DFT results

When La4Mn7CoGe4 [No. 160] is calculated with PET-OMat-S (machine-learned potential), the arithmetic mean of the Voigt and Reuss shear moduli is 29.06 GPa, the Hill Young's modulus EH is 78.14 GPa, the maximum zone-centre phonon frequency ω_max of the modelled cell is 327.4 cm⁻¹ and the excess enthalpy over a mechanical mixture of R-3m LaCo2Ge and R-3m LaMn2Ge is 4.227 meV atom⁻¹. We ran MACE-MPA-0 (machine-learned potential) on RuCo [P2/m] and found that its arithmetic mean of the Voigt and Reuss shear moduli is 136.3 GPa and its Hill Young's modulus EH is 345.1 GPa. When HfVO4 [No. 113] is calculated with MACE-MPA-0 (machine-learned potential), the arithmetic mean of the Voigt and Reuss shear moduli is 90.22 GPa, the Hill Young's modulus EH is 236.1 GPa, the elastic modulus C11 is 261.5 GPa, the elastic modulus C12 is 178.8 GPa, the elastic modulus C13 is 151.5 GPa and the elastic modulus C33 is 375.1 GPa. When Al2InN3 [No. 36] is calculated with MACE-MPA-0 (machine-learned potential), the arithmetic mean of the Voigt and Reuss shear moduli is 93.14 GPa, the Hill Young's modulus EH is 237.0 GPa, the excess enthalpy over a mechanical mixture of P63mc InN and P63mc AlN is 5.249 meV atom⁻¹, the isotropic Poisson ratio (VRH) is 0.272, the calculated Vickers hardness (empirical relation) is 14.06 GPa and the polycrystalline longitudinal sound velocity is 7.860 km s⁻¹. We ran MACE-MPA-0 (machine-learned potential) on ordered CuIn0.5Al0.5O2 [No. 164] and found that its arithmetic mean of the Voigt and Reuss shear moduli is 42.74 GPa, its Hill Young's modulus EH is 115.6 GPa, its elastic modulus C11 is 172.8 GPa, its elastic modulus C12 is 81.48 GPa, its elastic modulus C13 is 87.89 GPa and its elastic modulus C33 is 378.4 GPa. We ran SevenNet-0 (machine-learned potential) on CoCuAl2 [No. 26] and found that its arithmetic mean of the Voigt and Reuss shear moduli is 37.79 GPa and its Hill Young's modulus EH is 103.3 GPa. We ran SevenNet-l3i5 (machine-learned potential) on ordered AlIn0.5Ga0.5O3 [No. 146] and found that its arithmetic mean of the Voigt and Reuss shear moduli is 98.62 GPa, its Hill Young's modulus EH is 252.8 GPa, its elastic modulus C11 is 367.5 GPa, its elastic modulus C12 is 155.2 GPa, its elastic modulus C13 is 100.7 GPa and its elastic modulus C33 is 306.8 GPa. Experimentally, AlSb (F-43m) has a shear modulus of 33 GPa (polycrystal, 298 K), a Young's modulus of 83 GPa (polycrystal, 298 K), a C11 of 87.69 GPa (zinc blende, 300 K), a C12 of 44.27 GPa (single crystal, 300 K), a C44 of 41.6 GPa (cubic ZnS structure) and a Poisson's ratio of 0.26 (polycrystal, 298 K). When zinc-blende aluminum antimonide is calculated with DFT (LDA), the arithmetic mean of the Voigt and Reuss shear moduli is 30.59 GPa, the Hill Young's modulus EH is 77.69 GPa, the elastic modulus C11 is 84.49 GPa, the elastic modulus C12 is 42.25 GPa, the elastic modulus C44 is 39.20 GPa and the isotropic Poisson ratio (VRH) is 0.270. When MnFeNi2 [No. 119] is calculated with MACE-MPA-0 (machine-learned potential) (remark: not the ground state), the arithmetic mean of the Voigt and Reuss shear moduli is 86.47 GPa, the Hill Young's modulus EH is 219.6 GPa, the elastic modulus C11 is 247.7 GPa, the elastic modulus C12 is 146.3 GPa, the elastic modulus C13 is 114.2 GPa and the elastic modulus C33 is 203.6 GPa. We ran PET-MAD-S 1.6+D3(BJ) (machine-learned potential) on Nb2Br5Cl3 [Cm] and found that its arithmetic mean of the Voigt and Reuss shear moduli is 8.50 GPa, its Hill Young's modulus EH is 21.86 GPa, its maximum zone-centre phonon frequency ω_max of the modelled cell is 342.8 cm⁻¹ and its excess enthalpy over a mechanical mixture of C2/m NbCl4 and C2/m NbBr4 is 10.59 meV atom⁻¹. We ran PET-OMAD-S+D3(BJ) (machine-learned potential) on InGaS2 [R3m] and found that its arithmetic mean of the Voigt and Reuss shear moduli is 22.00 GPa, its Hill Young's modulus EH is 55.64 GPa, its elastic modulus C11 is 93.47 GPa, its elastic modulus C12 is 33.16 GPa, its elastic modulus C13 is 17.75 GPa and its elastic modulus C33 is 51.22 GPa. We ran MACE-MPA-0+D3(BJ) (machine-learned potential) on Ga3Te2Se [No. 8] and found that its arithmetic mean of the Voigt and Reuss shear moduli is 16.08 GPa, its Hill Young's modulus EH is 40.37 GPa and its isotropic Poisson ratio (VRH) is 0.255. When Li3PSe3S [No. 8] is calculated with PET-OMat-S+D3(BJ) (machine-learned potential), the arithmetic mean of the Voigt and Reuss shear moduli is 9.62 GPa, the Hill Young's modulus EH is 26.29 GPa, the maximum zone-centre phonon frequency ω_max of the modelled cell is 505.5 cm⁻¹ and the excess enthalpy over a mechanical mixture of I-42m Li3PS4 and I-42m Li3PSe4 is 0.371 meV atom⁻¹. In experiments on GaP (F-43m), the shear modulus is 56.5 GPa, the Young's modulus is 140 GPa, the C11 is 141.2 GPa (single crystal, 300 K), the C12 is 62 GPa (cubic), the C44 is 70.47 GPa (single crystal, 300 K) and the Poisson's ratio is 0.31 (single crystal). We ran MACE-MPA-0 (machine-learned potential) on zinc-blende gallium phosphide and found that its arithmetic mean of the Voigt and Reuss shear moduli is 41.22 GPa, its Hill Young's modulus EH is 105.6 GPa, its elastic modulus C11 is 120.6 GPa, its elastic modulus C12 is 60.00 GPa, its elastic modulus C44 is 50.63 GPa and its isotropic Poisson ratio (VRH) is 0.281. When In3P2As [No. 8] is calculated with GFN1-xTB (tight binding), the arithmetic mean of the Voigt and Reuss shear moduli is 21.72 GPa, the Hill Young's modulus EH is 58.41 GPa, the isotropic Poisson ratio (VRH) is 0.344, the calculated Vickers hardness (empirical relation) is 3.280 GPa, the polycrystalline longitudinal sound velocity is 4.311 km s⁻¹ and the polycrystalline transverse sound velocity is 2.100 km s⁻¹. When Ti2Nb2CN3 [No. 139] is calculated with PET-MAD-S 1.6 (machine-learned potential), the arithmetic mean of the Voigt and Reuss shear moduli is 133.7 GPa, the Hill Young's modulus EH is 343.2 GPa, the maximum zone-centre phonon frequency ω_max of the modelled cell is 604.3 cm⁻¹, the excess enthalpy over a mechanical mixture of P4/mmm TiNbN2 and P4/mmm TiNbC2 is -27.82 meV atom⁻¹, the isotropic Poisson ratio (VRH) is 0.284 and the polycrystalline longitudinal sound velocity is 8.121 km s⁻¹. When ordered In0.75Ga0.25P [No. 215] is calculated with PET-MAD-S 1.6+D3(BJ) (machine-learned potential), the arithmetic mean of the Voigt and Reuss shear moduli is 35.42 GPa, the Hill Young's modulus EH is 90.98 GPa, the excess enthalpy over a mechanical mixture of F-43m InP and F-43m GaP is 17.47 meV atom⁻¹, the isotropic Poisson ratio (VRH) is 0.284, the calculated Vickers hardness (empirical relation) is 5.349 GPa and the polycrystalline longitudinal sound velocity is 5.015 km s⁻¹. When PbCdSeTe [No. 160] is calculated with PET-OMat-S (machine-learned potential), the arithmetic mean of the Voigt and Reuss shear moduli is 15.28 GPa, the Hill Young's modulus EH is 41.22 GPa, the elastic modulus C11 is 67.41 GPa, the elastic modulus C12 is 36.29 GPa, the elastic modulus C13 is 34.93 GPa and the elastic modulus C33 is 61.80 GPa. When HfGeZrTiO8 [P2] is calculated with DFT-PBE, the arithmetic mean of the Voigt and Reuss shear moduli is 48.70 GPa, the Hill Young's modulus EH is 133.7 GPa, the maximum zone-centre phonon frequency ω_max of the modelled cell is 794.5 cm⁻¹, the isotropic Poisson ratio (VRH) is 0.373, the polycrystalline longitudinal sound velocity is 6.553 km s⁻¹ and the polycrystalline transverse sound velocity is 2.952 km s⁻¹. We ran MACE-MPA-0 (machine-learned potential) on ordered Hf0.5Zr0.5As2 [No. 31] and found that its arithmetic mean of the Voigt and Reuss shear moduli is 67.65 GPa and its Hill Young's modulus EH is 168.3 GPa. We ran PET-OMat-S (machine-learned potential) on ordered Hf0.25Zr0.75N [No. 221] and found that its arithmetic mean of the Voigt and Reuss shear moduli is 131.0 GPa, its Hill Young's modulus EH is 333.2 GPa, its maximum zone-centre phonon frequency ω_max of the modelled cell is 474.4 cm⁻¹, its excess enthalpy over a mechanical mixture of Fm-3m HfN and Fm-3m ZrN is 0.958 meV atom⁻¹, its isotropic Poisson ratio (VRH) is 0.272 and its polycrystalline longitudinal sound velocity is 6.899 km s⁻¹. When CdGe3S4 [No. 160] is calculated with MACE-MPA-0 (machine-learned potential), the arithmetic mean of the Voigt and Reuss shear moduli is 8.08 GPa, the Hill Young's modulus EH is 21.40 GPa, the elastic modulus C11 is 39.47 GPa, the elastic modulus C12 is 16.30 GPa, the elastic modulus C13 is 13.44 GPa and the elastic modulus C33 is 23.78 GPa. We ran PET-OMat-S+D3(BJ) (machine-learned potential) on Bi2SbAsSe3Te3 [No. 6] and found that its arithmetic mean of the Voigt and Reuss shear moduli is 19.72 GPa, its Hill Young's modulus EH is 50.55 GPa, its maximum zone-centre phonon frequency ω_max of the modelled cell is 201.0 cm⁻¹ and its excess enthalpy over a mechanical mixture of Cm Bi2Sb2Se3Te3 and Cm Bi2As2Se3Te3 is 1.598 meV atom⁻¹. Experimentally, HgTe (F-43m) has a shear modulus of 14.7 GPa, a Young's modulus of 39.4 GPa (290 K, Hill average from single-crystal stiffnesses), a C11 of 53.86 GPa (single crystal, 290 K, ultrasonic), a C12 of 38.1 GPa (zincblende, 290 K), a C44 of 21.16 GPa (single crystal, 290 K, ultrasonic) and a Poisson's ratio of 0.35 (290 K, Hill average from single-crystal stiffnesses). When coloradoite (mercury telluride) is calculated with PET-MAD-S 1.6 (machine-learned potential), the arithmetic mean of the Voigt and Reuss shear moduli is 8.10 GPa, the Hill Young's modulus EH is 22.66 GPa, the elastic modulus C11 is 41.89 GPa, the elastic modulus C12 is 35.28 GPa, the elastic modulus C44 is 14.52 GPa and the isotropic Poisson ratio (VRH) is 0.399. When InAl2P2As [No. 156] is calculated with MACE-MPA-0 (machine-learned potential), the arithmetic mean of the Voigt and Reuss shear moduli is 32.46 GPa, the Hill Young's modulus EH is 85.59 GPa, the elastic modulus C11 is 135.9 GPa, the elastic modulus C12 is 55.63 GPa, the elastic modulus C13 is 44.21 GPa and the elastic modulus C33 is 146.6 GPa. We ran SevenNet-l3i5 (machine-learned potential) on ordered In0.625Ga0.125Al0.25P0.75As0.25 [No. 8] and found that its arithmetic mean of the Voigt and Reuss shear moduli is 34.05 GPa, its Hill Young's modulus EH is 85.62 GPa, its maximum zone-centre phonon frequency ω_max of the modelled cell is 352.9 cm⁻¹, its excess enthalpy over a mechanical mixture of R3m Ga3AlP3As and R3m In3AlP3As is 3.149 meV atom⁻¹, its isotropic Poisson ratio (VRH) is 0.257 and its calculated Vickers hardness (empirical relation) is 5.141 GPa. When ordered Zn0.375Cd0.625S0.5Se0.25Te0.25 [No. 8] is calculated with Stillinger-Weber (force field), the arithmetic mean of the Voigt and Reuss shear moduli is 33.03 GPa, the Hill Young's modulus EH is 84.52 GPa, the maximum zone-centre phonon frequency ω_max of the modelled cell is 410.8 cm⁻¹, the excess enthalpy over a mechanical mixture of Pm Cd4S2SeTe and Pm Zn4S2SeTe is 9.814 meV atom⁻¹, the isotropic Poisson ratio (VRH) is 0.279 and the polycrystalline longitudinal sound velocity is 4.535 km s⁻¹. We ran DFT-PBE on ordered In0.5Al0.5Sb [No. 115] and found that its arithmetic mean of the Voigt and Reuss shear moduli is 24.17 GPa, its Hill Young's modulus EH is 61.26 GPa, its elastic modulus C11 is 80.99 GPa, its elastic modulus C12 is 18.70 GPa, its elastic modulus C13 is 32.57 GPa and its elastic modulus C33 is 65.37 GPa. We ran DFT-r2SCAN on chalcopyrite CuAlSe2 [I-42d] and found that its arithmetic mean of the Voigt and Reuss shear moduli is 31.52 GPa, its Hill Young's modulus EH is 82.50 GPa, its elastic modulus C11 is 97.73 GPa, its elastic modulus C12 is 56.92 GPa, its elastic modulus C13 is 59.70 GPa and its elastic modulus C33 is 99.79 GPa. When Al5InAs3P3 [No. 1] is calculated with MACE-MPA-0+D3(BJ) (machine-learned potential), the arithmetic mean of the Voigt and Reuss shear moduli is 38.03 GPa, the Hill Young's modulus EH is 100.2 GPa, the maximum zone-centre phonon frequency ω_max of the modelled cell is 427.2 cm⁻¹ and the excess enthalpy over a mechanical mixture of Cm Al5InP6 and Cm Al5InAs6 is -3.829 meV atom⁻¹. We ran PET-OMat-S (machine-learned potential) on ZrTi2N3 [C2/m] and found that its arithmetic mean of the Voigt and Reuss shear moduli is 138.6 GPa, its Hill Young's modulus EH is 351.1 GPa, its isotropic Poisson ratio (VRH) is 0.266, its polycrystalline longitudinal sound velocity is 8.509 km s⁻¹, its polycrystalline transverse sound velocity is 4.802 km s⁻¹ and its elastic Debye temperature θD is 725.3 K. When ordered KO3Br0.5Cl0.5 [No. 160] is calculated with DFT-PBEsol, the arithmetic mean of the Voigt and Reuss shear moduli is 11.00 GPa, the Hill Young's modulus EH is 27.06 GPa, the elastic modulus C11 is 39.90 GPa, the elastic modulus C12 is 12.80 GPa, the elastic modulus C13 is 11.02 GPa and the elastic modulus C33 is 16.34 GPa.